DFT results

europium diselenide (space group #129)
functional: r2SCAN
net spin moment: 2.11 μ_B/atom
observed: EuSe2 (tetragonal, I4/mcm): saturation moment per atom 2.333 μB (single crystal, in a saturating field, 2 K, isothermal magnetisation)

PrNiGe3 (space group I4mm)
functional: r2SCAN
remark: 4f moments left out
net spin moment: 0.00 μ_B/atom

Pt2Ga (space group #225)
functional: PBE
net spin moment: 0.00 μ_B/atom

TbSc2Ni3Sb3 (space group #119)
functional: PBEsol
remark: 4f moments left out
net spin moment: 0.00 μ_B/atom

YFeCoSi2 (space group #119)
functional: r2SCAN
net spin moment: 0.04 μ_B/atom

YMgH5 (space group P4/mmm)
functional: r2SCAN
net spin moment: 0.00 μ_B/atom

Cd3PCl3 (space group #221)
functional: r2SCAN+rVV10
net spin moment: 0.00 μ_B/atom

half-Heusler VNiSb
functional: r2SCAN
net spin moment: 0.67 μ_B/atom